Q: What does hybrid DFT (HSE06) give for TaRuAl (space group I4mm)?
A: The calculated band gap is 0.00 eV.

Task: estimate the MACE-MPA-0 (machine-learned potential) result for ZrGe (zirconium monogermanide) (space group Cmcm).
Answer: average volume per atom 18.8 Å3/atom

Task: estimate the PBEsol+DMFT result for NbAu₂ (space group P6/mmm).
Answer: maximum PM-phase persistent d-shell moment 0.094 Bohr magnetons, max. instantaneous d moment 1.772 Bohr magnetons and quasiparticle mass renormalisation 1.118

Q: What does B1WC give for Ga3AlN2P2 (space group Cm) (-0.75% uniaxial strain along [010])?
A: The calculated lowest direct bandgap is 1.015 eV.

Q: What does AM05 give for Sc₂CdIn (space group Fm3̄m)?
A: The mean density of states in a window of roughly ±0.2 eV centred on EF is 0.901 states/eV per atom and the mean Fermi speed is 2.365 10⁵ m/s.

Task: estimate the DFT (PBEsol) result for Sn₃Pb₂Si₃ (space group Amm2).
Answer: mean density of states in a window of roughly ±0.4 eV centred on EF 0.198 states/eV per atom and maximum zone-centre vibrational frequency of the computational cell 383.0 1/cm

Task: estimate the DFT (r2SCAN) result for LuNbS4 (space group C2/c).
Answer: hole effective mass (harmonic mean over directions) 0.435 m_e

Task: estimate the hybrid DFT (HSE06) result for GeSi₂ (space group I4₁/amd) (+1.6% biaxial strain parallel to (001)).
Answer: calculated band gap 0.81 eV

Task: estimate the DFT (r2SCAN) result for Zn2SSe (space group R3m) (+2% biaxial strain in the (0001) plane).
Answer: strain energy Es 7.159 meV/atom and average of the two in-plane principal stresses (tension taken as positive) 2.761 GPa

Q: What does rSCAN give for Sr₂PtAl₂Ga (space group P6̄m2)?
A: The mean density of states in a window of roughly ±0.2 eV centred on EF is 0.628 states/eV per atom.

Q: What does DFT (PBEsol) give for InAl4P5 (space group Imm2) (+4.5% shear strain between [100] and [001])?
A: The strain energy Es is 7.485 meV/atom and the stress in shear is 2.499 GPa.

Task: estimate the CHGNet 0.3.0+D3(BJ) (machine-learned potential) result for Zn₂SnSiO₆ (space group R3) (+2.4% biaxial strain parallel to (112̄0)).
Answer: average volume per atom 10.3 Å3/atom

Task: estimate the DFT (PBEsol) result for CaScAg₂Pb₂ (space group P3̄m1).
Answer: bulk modulus K 54 GPa

Task: estimate the DFT (r2SCAN) result for Mo₂Si (space group P3̄1m).
Answer: ΔEf 0.28 eV/atom

Q: What does DFT (r2SCAN) give for Cu₅Sn (space group C2)?
A: The average volume per atom is 13.1 Å3/atom.

Task: estimate the DSH result for Bi₂STeCl₂ (space group P3m1) (ε = +2% along [0001], all other strain components zero).
Answer: calculated band gap 1.90 eV

Task: estimate the r2SCAN+rVV10 result for RuCu₂Al (space group F4̄3m).
Answer: mean density of states in a window of roughly ±0.2 eV centred on EF 0.358 states/eV per atom and mean Fermi speed 5.156 10⁵ m/s

Q: What does r2SCAN-L give for CaGe (space group Cmcm)?
A: The mean density of states in a window of roughly ±0.2 eV centred on EF is 0.404 states/eV per atom.

Q: What does DFT (r2SCAN) give for wurtzite gallium(III) phosphide (space group P6₃mc)?
A: The a-axis lattice constant is 3.842 Å, the cell parameter along the c axis is 6.336 Å, the calculated density is 4.128 g/cm^3, the avg. NN distance rNN is 2.358 Å, the shortest Ga–neighbor distance in the first coordination shell is 2.358 Å and the maximum distance from Ga to its first-shell neighbors is 2.369 Å.
Experimentally, GaP (F-43m) has a density of 4.129 g/cm³ (300 K). Experimentally, GaP (P63mc) has a = 3.842, c = 6.335 Å (nanostructure, synchrotron X-ray diffraction).

Task: estimate the DFT (r2SCAN) result for Mg₂PbZnSe₄ (space group I4̄2m) (cell parameters taken from Mg₂HgZnSe₄).
Answer: lowest optical phonon frequency at Γ (imaginary shown as negative) 29.15 1/cm

Q: What does MACE-MPA-0 (machine-learned potential) give for InCoCu2Sn8 (space group I4/mmm)?
A: The stiffness matrix element C44 is 6.49 GPa, the Hill-averaged Poisson ratio is 0.430, the longitudinal wave velocity of the polycrystalline aggregate is 3.157 km/s, the polycrystalline transverse sound velocity is 1.105 km/s and the elastic Debye temperature θD is 129.1 K.

Q: What does optB88-vdW give for Pd2In3 (space group P-3m1) (+2.4% uniaxial strain along [0001]) (remark: doubtful)?
A: The strain energy Es is 3.633 meV/atom.

Task: estimate the PET-OMat-S (machine-learned potential) result for Ba₃SrC₈ (space group C2).
Answer: bulk modulus K 40 GPa

Task: estimate the vdW-DF3-opt2 result for Na₂HfWO₆ (space group R3̄).
Answer: average volume per atom 12.0 Å3/atom

Q: What does hybrid DFT (HSE06) give for ZrMoN (space group P4/nmm) (+1% uniaxial strain along [110])?
A: The mean density of states in a window of roughly ±0.2 eV centred on EF is 0.336 states/eV per atom.

Q: What does TPSSh give for Cs₅CuO₂Te (space group P4/mmm)?
A: The calculated lowest direct bandgap is 1.770 eV.

Task: estimate the optB88-vdW result for BaReF₆ (space group R3̄) (remark: doubtful: it includes the strain energy of another functional's geometry).
Answer: ΔEf -2.87 eV/atom

Q: What does PET-MAD-S 1.6+D3(BJ) (machine-learned potential) give for BeGaAlTe₄ (space group I4̄) (+1.6% biaxial strain parallel to (001))?
A: The average volume per atom is 28.8 Å3/atom.

Task: estimate the DFT (PBEsol) result for PtCdAgZn (space group P4mm) (remark: doubtful).
Answer: mean Fermi speed 8.313 10⁵ m/s

Task: estimate the DFT (r2SCAN) result for CdZn2PBr3 (space group Pm).
Answer: lowest optical phonon frequency at Γ (imaginary shown as negative) 38.09 1/cm, average ε∞ 4.543 and static refractive index n(0) averaged over directions 2.131

Q: What does DFT (r2SCAN) give for SrCdCu₂As₂ (space group P3̄m1)?
A: The average volume per atom is 19.7 Å3/atom.

Q: What does hybrid DFT (HSE06) give for Hf₂ZrN (space group Cmmm)?
A: The ΔEf is -0.99 eV/atom.